SevenNet-l3i5 (machine-learned potential) predicts that LaNi2In in R-3m has a formation enthalpy of -0.38 eV/atom.

vdW-DF-cx gives CsNO3 in R32 a formation enthalpy of -1.28 eV/atom. In experiments on CsNO3 (P31), the formation enthalpy is -506.1 kJ/mol (298.15 K, National Bureau of Standards evaluation of thermochemical measurements).

DFT-r2SCAN gives HfIr7 in Fm-3m a formation enthalpy of -0.40 eV/atom.

SCAN+rVV10 predicts that NaCdP in F-43m has a formation enthalpy of -0.39 eV/atom.

PET-MAD-S 1.6 (machine-learned potential) predicts that BeCdZn2Te4 in Cm has a formation enthalpy of -0.54 eV/atom.

DFT (LDA) predicts that Sn2Si3Ge3 in Pm (remark: doubtful: it includes the strain energy of another functional's geometry) has a formation enthalpy of 0.11 eV/atom.

DFT-r2SCAN predicts that PtAg8 in I4/mmm has a formation enthalpy of -0.02 eV/atom.

LAK predicts that K3YI6 in R-3 has a formation enthalpy of -1.80 eV/atom.